First-principles data

Q: What does r2SCAN+rVV10 give for ordered Ta0.75Nb0.25 in P4/mmm?
A: The shear modulus is 60 GPa and the E-modulus is 163 GPa.

Q: What does r²SCAN give for ZnO in F-43m?
A: The shear modulus is 41 GPa and the E-modulus is 113 GPa.
Measurements on ZnO (P63mc) find a Young's modulus of 123.6 GPa (single crystal, 298 K). Measurements on ZnO (wurtzite, P63mc) find a shear modulus of 46 GPa (single crystal, average computed from measured stiffnesses).

Q: What does r²SCAN give for Au2PdZr in Pmmn?
A: The shear modulus is 49 GPa and the E-modulus is 134 GPa.

Q: What does r²SCAN give for MgZnS2 in I-42d?
A: The shear modulus is 27 GPa and the E-modulus is 71 GPa.

Q: What does r²SCAN give for Ti2GeC MAX phase in P63/mmc?
A: The shear modulus is 115 GPa and the E-modulus is 281 GPa.

Q: What does r²SCAN give for Heusler InNi2Sc?
A: The shear modulus is 60 GPa and the E-modulus is 157 GPa.

Task: estimate the r²SCAN result for Sc3TaN4 in Cmmm.
Answer: shear modulus 187 GPa and E-modulus 449 GPa

Task: estimate the r2SCAN+rVV10 result for zinc-blende Ge0.5Si0.5.
Answer: shear modulus 64 GPa and E-modulus 154 GPa

Q: What does r²SCAN give for MnPdGe in P-62m?
A: The shear modulus is 36 GPa and the E-modulus is 97 GPa.

Task: estimate the r²SCAN result for Hf5Sn3Zn in P63/mcm.
Answer: shear modulus 76 GPa and E-modulus 189 GPa

Q: What does r²SCAN give for zinc-blende InAs in F-43m?
A: The shear modulus is 29 GPa and the E-modulus is 74 GPa.
When it is measured, the shear modulus is 28 GPa and the Young's modulus is 74 GPa.

Task: estimate the r2SCAN+rVV10 result for SeSi in Cmc21.
Answer: shear modulus 21 GPa and E-modulus 51 GPa

Q: What does r2SCAN+rVV10 give for CMo2 in Pbcn?
A: The shear modulus is 159 GPa and the E-modulus is 409 GPa.
Experiment gives it a shear modulus of 139 GPa (ultrasonic pulse-echo) and a Young's modulus of 351 GPa (ultrasonic pulse-echo).

Q: What does r²SCAN give for GaNTi2 in P63/mmc?
A: The shear modulus is 121 GPa and the E-modulus is 294 GPa.

Q: What does r²SCAN give for Ag2AlGaTe4 in I-4?
A: The shear modulus is 18 GPa and the E-modulus is 47 GPa.

Q: What does r²SCAN give for Ni2Si3Zr2 in C2/m?
A: The shear modulus is 77 GPa and the E-modulus is 195 GPa.

Task: estimate the r²SCAN result for Np2Ru3Si in R-3m.
Answer: shear modulus 54 GPa and E-modulus 147 GPa

Task: estimate the r²SCAN result for HfN4Ti4 in I4/m.
Answer: shear modulus 140 GPa and E-modulus 352 GPa

Task: estimate the r²SCAN result for MoO4Zn in P-1.
Answer: shear modulus 28 GPa and E-modulus 73 GPa

Q: What does r²SCAN give for Ti2CS in P63/mmc?
A: The shear modulus is 141 GPa and the E-modulus is 338 GPa.
In experiments on it, the shear modulus is 129 GPa (polycrystal, sound velocity) and the Young's modulus is 316 GPa (polycrystal).

Task: estimate the r²SCAN result for PdSn6Sr2 in Cmce.
Answer: shear modulus 28 GPa and E-modulus 72 GPa

Task: estimate the r²SCAN result for fcc Th.
Answer: shear modulus 41.5 GPa and E-modulus 99.8 GPa
When Th (Fm-3m) is measured, the shear modulus is 27.9 GPa (fcc) and the Young's modulus is 72.4 GPa (fcc).

Q: What does r²SCAN give for Ni2PtSi in I4/mcm?
A: The shear modulus is 89 GPa and the E-modulus is 238 GPa.

Q: What does r2SCAN+rVV10 give for AlIn2P3 in Imm2?
A: The shear modulus is 39 GPa and the E-modulus is 100 GPa.